Simulation summary

87R-SiC in R3m, -0.75% uniaxial strain along [1-100] by Tersoff (force field) -> cell volume per atom 10.3 Å³ per atom [lab value: unstrained SiC (R3m): volume 10.34 Å³/atom (diffraction)]
AlTa2Ti3C2 in P3m1, No. 156 by DFT (r2SCAN) -> mass density 8.050 g/cm³, average nearest-neighbor distance ⟨d_NN⟩ 2.335 angstrom, a-axis lattice constant 3.052 angstrom, c-axis lattice parameter 14.23 angstrom, average first-shell bond length around the Ti site 2.718 angstrom
ZnAu2SiSeTe3 in P1, No. 1 by DFT (PBEsol) -> cell volume per atom 28.0 Å³ per atom
W3Ag in Fm-3m, No. 225 by EAM (force field) -> frequency of the lowest Γ-point optical mode (negative values denote imaginary frequencies) 152.3 cm⁻¹
SnZrSi2O8 in I-4, No. 82, +1.5% (001) biaxial strain by DFT (r2SCAN) -> median optical transition energy 10.03 eV, strain energy 6.078 meV/atom, average of the two in-plane principal stresses (tension taken as positive) 6.802 GPa
BaAsTe2F in C2/m, No. 12, cell parameters taken from BaSbTe2F by HSE06+D3(BJ) -> calculated minimum direct band gap 0.473 eV
UPSe in P4/nmm, No. 129, uniaxial strain ∥ [001]: +1.6% by DFT (r2SCAN) -> net spin moment 0.83 μB/atom [lab value: unstrained UPSe (I4/mmm): saturation moment per atom 0.3433 μB (5 K, spontaneous moment from easy-axis magnetisation)]
Sm3LaN4 in Pm-3m, No. 221, uniaxial strain ∥ [110]: -2.4% by DFT (r2SCAN) -> net spin moment 1.88 μB/atom
MnRhCoGe in F-43m, +2% uniaxial strain along [111] by DFT-LDA -> net spin moment 1.25 μB/atom [lab value: MnRhCoGe (LiMgPdSn-type (Y-type) cubic Heusler, F-43m): saturation moment per atom 1.225 μB (5 K, vibrating sample magnetometry up to 50 kOe)]
ordered RePtSe2.5Te1.5 in P3m1, No. 156 by r²SCAN+rVV10 -> net spin moment 0.33 μB/atom
HgZn2S2Se in P3m1 by MACE-MPA-0 (machine-learned potential) -> shear modulus (VRH average) 20.55 GPa, Young's modulus (Voigt–Reuss–Hill average) 54.73 GPa, elastic stiffness coefficient c11 81.88 GPa, elastic stiffness coefficient c12 33.45 GPa, elastic stiffness coefficient c13 38.00 GPa, elastic stiffness coefficient c33 110.6 GPa
Ni14CoMn in Amm2, No. 38, uniaxial strain ∥ [010]: -2.4% by hybrid DFT (HSE06) -> net spin moment 1.08 μB/atom
V2NbGe in Ama2, No. 40 by PET-MAD-S 1.6 (machine-learned potential) -> cell volume per atom 14.6 Å³ per atom
ZnFe3 in Fm-3m, No. 225 by SevenNet-l3i5 (machine-learned potential) (remark: without LO-TO splitting) -> top zone-centre optical mode 255 cm⁻¹
paraelectric barium aluminum oxide, uniaxial strain ∥ [0001]: -1.2% by DFT (r2SCAN) -> calculated bandgap 4.48 eV [lab value: unstrained BaAl2O4 (P63): band gap 5.8 eV (approximate)]
Mn3Pt3Hf2 in Pmmm, No. 47 by MACE-MPA-0 (machine-learned potential) -> frequency of the lowest Γ-point optical mode (negative values denote imaginary frequencies) 84.63 cm⁻¹